According to DFT-PBEsol, TaGaP (tantalum gallium phosphide) in P-62m, hexagonal (+1.5% axial strain along [0001] at fixed cross-section) has a mean density of states in a window of roughly ±0.2 eV centred on EF of 0.484 states/eV per atom, a strain energy per atom of 1.851 meV per atom and a σ (uniaxial, tension positive) of 2.754 GPa. At the DFT-PBEsol level, B2 TiRu ((110) biaxial strain, ε = -0.8%) shows a mean density of states in a window of roughly ±0.2 eV centred on EF of 0.267 states/eV per atom, a Fermi velocity averaged over the Fermi surface of 6.723 10⁵ m/s, a strain energy per atom of 2.343 meV per atom and an average of the two in-plane principal stresses (tension taken as positive) of -3.336 GPa. According to DFT-PBEsol, Ag2NiGeO4 in Pmm2, orthorhombic ((001) biaxial strain, ε = +2%) has a mean density of states in a window of roughly ±0.2 eV centred on EF of 0.294 states/eV per atom, a spin polarisation near the Fermi level of 21.50 %, a maximum spin magnetic moment on a single atom of 0.511 μ_B, a strain energy per atom of 6.915 meV per atom and an average of the two in-plane principal stresses (tension taken as positive) of 4.737 GPa. At the DFT-r2SCAN level, the Ni-Al compound Ni3Al in Pm-3m, cubic (in the unit cell of Pt3Al) shows a mean density of states in a window of roughly ±0.2 eV centred on EF of 0.747 states/eV per atom, a Fermi velocity averaged over the Fermi surface of 2.589 10⁵ m/s, a spin polarisation near the Fermi level of -50.48 % and a maximum spin magnetic moment on a single atom of 0.440 μ_B. In the lab, unstrained Ni3Al (cubic Cu3Au type (L1_2), Pm-3m) shows an ordered moment of 0.075 μB (for Ni, magnetisation). According to DFT-PBEsol, alpha-Co in P63/mmc, hexagonal has a mean density of states in a window of roughly ±0.2 eV centred on EF of 0.846 states/eV per atom, a spin polarisation near the Fermi level of -61.35 % and a maximum spin magnetic moment on a single atom of 1.646 μ_B. Experiment gives it an ordered moment of 1.71 μB (powder, for Co). At the SCAN level, PdPtTe2 (palladium platinum telluride) in Pmmm, orthorhombic (+3% axial strain along [001] at fixed cross-section) shows a mean density of states in a window of roughly ±0.2 eV centred on EF of 0.222 states/eV per atom and a Fermi velocity averaged over the Fermi surface of 4.653 10⁵ m/s. At the LDA (VWN) level, GeOSe in P4/nmm, tetragonal (in the unit cell of ZrOSe) shows a mean density of states in a window of roughly ±0.2 eV centred on EF of 0.457 states/eV per atom. At the rev-vdW-DF2 level, HfSnSe2Te2 in Pm, monoclinic ((100) biaxial strain, ε = -2.4%) shows a mean density of states in a window of roughly ±0.2 eV centred on EF of 0.255 states/eV per atom, a strain energy per atom of 9.063 meV per atom and an average of the two in-plane principal stresses (tension taken as positive) of -2.176 GPa. At the DFT-r2SCAN level, ZrTa2Ge3 in P-3m1 shows a mean density of states in a window of roughly ±0.2 eV centred on EF of 0.467 states/eV per atom. According to AM05, body-centered cubic Mg has a mean density of states in a window of roughly ±0.2 eV centred on EF of 0.409 states/eV per atom, a second-order elastic constant C11 of 34.90 GPa, a second-order elastic constant C12 of 37.38 GPa and a second-order elastic constant C44 of 37.73 GPa. According to DFT-r2SCAN, the Co-Al compound CoAl3 in P-6m2, hexagonal has a mean density of states in a window of roughly ±0.2 eV centred on EF of 0.510 states/eV per atom, a Fermi velocity averaged over the Fermi surface of 4.645 10⁵ m/s, a spin polarisation near the Fermi level of -12.88 % and a maximum spin magnetic moment on a single atom of 0.830 μ_B. According to optB88-vdW, LaNi4Au in P-6m2 has a mean density of states in a window of roughly ±0.2 eV centred on EF of 0.965 states/eV per atom, a spin polarisation near the Fermi level of -42.49 % and a maximum spin magnetic moment on a single atom of 0.254 μ_B. According to DFT-PBE, HfC in P63/mmc (started as wurtzite) has a mean density of states in a window of roughly ±0.2 eV centred on EF of 0.083 states/eV per atom, a Hill-averaged shear modulus GH of 76.08 GPa, a modulus of elasticity (Hill average) of 201.1 GPa, a ΔE relative to the B1 phase of 273.2 meV per atom and a Poisson's ratio from the Hill-averaged bulk and shear moduli of 0.322. In experiments on HfC (Fm-3m), the Young's modulus is 460 GPa and the Poisson's ratio is 0.17 (298 K). In experiments on HfC (rock salt, Fm-3m), the shear modulus is 179 GPa. According to PBE+D3(BJ), MoReSe4 in P-6m2 (at 2 GPa) has a mean density of states in a window of roughly ±0.2 eV centred on EF of 0.511 states/eV per atom. According to vdW-DF-cx, AlBNSb in P-6m2, hexagonal (remark: doubtful) has a mean density of states in a window of roughly ±0.2 eV centred on EF of 0.080 states/eV per atom. At the RPBE level, the Ta-Ru-Ir-Co compound TaRuIrCo in Pmmm, orthorhombic shows a mean density of states in a window of roughly ±0.2 eV centred on EF of 0.895 states/eV per atom and a Fermi velocity averaged over the Fermi surface of 3.701 10⁵ m/s. At the DFT-PBE level, Pd3Cu3Ge2 in R-3m (at 4 GPa) shows a mean density of states in a window of roughly ±0.2 eV centred on EF of 0.399 states/eV per atom. At the vdW-DF level, CaF2-type CoSi2 ((001) biaxial strain, ε = -2%) shows a mean density of states in a window of roughly ±0.2 eV centred on EF of 0.379 states/eV per atom, a Fermi velocity averaged over the Fermi surface of 6.889 10⁵ m/s, a strain energy per atom of 5.633 meV per atom and an average of the two in-plane principal stresses (tension taken as positive) of -3.360 GPa. At the rSCAN level, Ba2C (barium carbide) in R-3m, rhombohedral (remark: doubtful) shows a mean density of states in a window of roughly ±0.2 eV centred on EF of 1.010 states/eV per atom. At the WC level, WMoN2 in P-3m1 (+1% biaxial strain in the (0001) plane) shows a mean density of states in a window of roughly ±0.2 eV centred on EF of 0.432 states/eV per atom and a Fermi velocity averaged over the Fermi surface of 7.367 10⁵ m/s. According to DFT-PBE, Sc5N4P in I4/m, tetragonal (under biaxial strain of +2.25% in the (001) plane, other dimensions fixed) has a mean density of states in a window of roughly ±0.2 eV centred on EF of 0.059 states/eV per atom and an average of the two in-plane principal stresses (tension taken as positive) of 8.209 GPa. At the DFT-PBE level, the Fe-Ni compound Fe3Ni2 in C2/m, monoclinic (uniaxial strain ε = -0.75% along [001]) shows a mean density of states in a window of roughly ±0.2 eV centred on EF of 0.978 states/eV per atom, a spin polarisation near the Fermi level of -60.06 % and a maximum spin magnetic moment on a single atom of 2.508 μ_B. When unstrained Fe0.6Ni0.4 (alloy, Fm-3m) is measured, the ordered moment is 2.44 μB (polycrystal, for Fe, 298 K, disordered, neutron scattering). According to PBEsol+SOC, B1 InN has a mean density of states in a window of roughly ±0.2 eV centred on EF of 0.083 states/eV per atom. At the DFT (LDA) level, the Nb-Mo compound NbMo in Cmmm, orthorhombic shows a mean density of states in a window of roughly ±0.2 eV centred on EF of 0.633 states/eV per atom and a Fermi velocity averaged over the Fermi surface of 7.605 10⁵ m/s.